| formula | symmetry | case | method | remark | result | experiment |
|---|---|---|---|---|---|---|
| trigonal PbGe$_{4}$C | No. 156 | - | DFT-r2SCAN | - | lowest zone-centre optic mode frequency (negative when imaginary) 30.55 1/cm | - |
| trigonal scandium carbide (Sc$_{2}$C) | No. 164 | +1% biaxial strain in the (0001) plane | PET-OMat-S (machine-learned potential) | - | lowest zone-centre optic mode frequency (negative when imaginary) 198.4 1/cm | - |
| hexagonal Pt6VW | P-6m2 | - | DFT-HSE06 | - | D(E) averaged from about 0.2 eV below to about 0.2 eV above E$_{F}$ 0.254 states/eV per atom | - |
| tetragonal yttrium indium gallium nitride (YInGa$_{2}$N$_{4}$) | No. 82 | -1.2% biaxial strain in the (001) plane | DFT-r2SCAN | - | ε$_{⊥}$ (normal to the (001) plane) 1.899 % | - |
| Mg3BN3 | P63/mmc | - | PET-MAD-S 1.6 (machine-learned potential) | - | volume per atom 12.4 Å3/atom | volume 12.46 Å³/atom (diffraction) |
| orthorhombic Hg$_{3}$Se$_{2}$Te | No. 21 | - | PET-OMAD-S+D3(BJ) (machine-learned potential) | without LO-TO splitting | highest-frequency Γ mode without LO–TO splitting 178 1/cm | - |
| cubic intermetallic NbAl | No. 227 | - | DFT-HSE06 | doubtful | mean Fermi velocity ⟨v$_{F}$⟩ 6.080 10⁵ m/s | - |
| trigonal Mo$_{2}$W$_{2}$S$_{7}$Se | No. 156 | -1.5% biaxial strain in the (0001) plane | PET-OMAD-S+D3(BJ) (machine-learned potential) | without LO-TO splitting | highest-frequency Γ mode without LO–TO splitting 477 1/cm | - |
| monoclinic YSeF | No. 12 | - | PET-MAD-S 1.6 (machine-learned potential) | - | volume per atom 21.2 Å3/atom | YSeF (Pnma): volume 21.28 Å³/atom (diffraction) |
| W8NbMo | P-1 | - | DFT (LDA) | doubtful | D(E) averaged from about 0.2 eV below to about 0.2 eV above E$_{F}$ 0.474 states/eV per atom | - |
| trigonal Nb$_{3}$TiC$_{2}$P$_{2}$ | No. 156 | - | DFT-r2SCAN | - | intrinsic resistivity at 300 K 17.5 micro-ohm cm | - |
| hexagonal tungsten titanium molybdenum telluride (W$_{2}$TiMoTe$_{8}$) | No. 187 | +1.5% uniaxial strain along [11-20] | DFT (LDA) | - | D(E) averaged from about 0.4 eV below to about 0.4 eV above E$_{F}$ 0.296 states/eV per atom | - |
| orthorhombic SnZnCu$_{2}$S$_{2}$Te$_{2}$ | No. 42 | at 8 GPa | DFT-r2SCAN | - | a 7.780 Å; lattice constant b 7.989 Å; unit-cell edge length c 11.16 Å; theoretical density 6.038 g/cm^3; average distance from each atom to its closest neighbor 2.333 Å; shortest Zn–neighbor distance in the first coordination shell 2.296 Å | - |
| cubic rubidium tin hydride (Rb$_{2}$SnH$_{6}$) | No. 225 | - | DFT-r2SCAN | - | enthalpy of formation -0.07 eV atom⁻¹ | - |
| monoclinic scandium germanide (ScGe) | No. 11 | - | DFT-PBEsol | - | D(E) averaged from about 0.4 eV below to about 0.4 eV above E$_{F}$ 0.511 states/eV per atom | - |
| CoNi3 | I4/mmm | - | AM05 | - | D(E) averaged from about 0.2 eV below to about 0.2 eV above E$_{F}$ 1.283 states/eV per atom; mean Fermi velocity ⟨v$_{F}$⟩ 2.535 10⁵ m/s; spin polarization around the Fermi energy -75.10 %; highest spin moment of any atom 1.685 μB | CoNi3 (Fm-3m): ordered moment 1.9 μB (for Co, neutron diffraction) |
| Rb2AgAsF6 | Fm-3m | - | r2SCAN+D3(BJ)-ATM | - | enthalpy of formation -2.32 eV atom⁻¹ | - |
| CdHgSTe | Cm | +2.4% shear strain between [010] and [001] | HSE12 | - | computed energy gap 0.91 eV | - |
| monoclinic intermetallic Fe$_{2}$Pt$_{3}$Co | No. 12 | - | DFT-PBEsol | - | B$_{0}$ 235 GPa | - |
| AgCu2PS4 | Pmn21 | +1.6% biaxial strain in the (001) plane | DFT-HSE06 | - | computed smallest direct gap 2.508 eV | - |
| monoclinic HgBa$_{2}$O$_{2}$Cl$_{2}$ | No. 12 | - | DFT-PBEsol | - | computed smallest direct gap 3.981 eV | - |
| monoclinic Sc$_{4}$N$_{2}$O$_{3}$ | No. 12 | - | DFT (LDA) | - | computed smallest direct gap 1.963 eV | - |
| LiPbN | P63mc | - | DFT-PBEsol | without LO-TO splitting | highest-frequency Γ mode without LO–TO splitting 488 1/cm | - |
| trigonal Zn$_{7}$CdS$_{5}$Se$_{3}$ | No. 156 | - | DFT-PBEsol | doubtful | ε$_{s}$ 9.8 | - |
| rhombohedral MnCN$_{2}$ | No. 166 | - | DFT-r2SCAN | - | enthalpy of formation -0.34 eV atom⁻¹ | - |
| K4Na2AsBi | P-6m2 | - | DFT-HSE06 | without LO-TO splitting | highest-frequency Γ mode without LO–TO splitting 165 1/cm | - |
| monoclinic tantalum sulfide (TaS) | No. 8 | - | r2SCAN+rVV10 | - | computed energy gap 0.00 eV | - |
| rhombohedral intermetallic BaCu$_{2}$Al | No. 166 | - | DFT (LDA) | - | enthalpy of formation -0.18 eV atom⁻¹ | - |
| Na2TiCrTe4 | P2/m | - | optB88-vdW | doubtful: it includes the strain energy of another functional's geometry | enthalpy of formation -0.66 eV atom⁻¹ | - |
| orthorhombic AgNCO | No. 63 | +0.8% biaxial strain in the (010) plane | rVV10 | - | lowest zone-centre optic mode frequency (negative when imaginary) 25.67 1/cm | - |
| tetragonal beryllium carbide (BeC$_{2}$) | No. 136 | - | r2SCAN+rVV10 | - | highest phonon frequency at q = 0 for the cell used in the calculation 2002 1/cm | - |
| monoclinic Cs3RbLi2P2 | No. 6 | - | DFT-r2SCAN | - | a 6.562 Å; lattice constant b 6.312 Å; unit-cell edge length c 7.013 Å; theoretical density 3.363 g/cm^3; average distance from each atom to its closest neighbor 3.026 Å; interaxial angle β in the conventional cell 107.8 deg | - |